We ran PBE0 on hcp gadolinium (P6$_3$/mmc, No. 194) and found that its atomic volume is 34.9 Å^3/atom. Experiment gives it a volume of 33.10 Å³/atom (diffraction).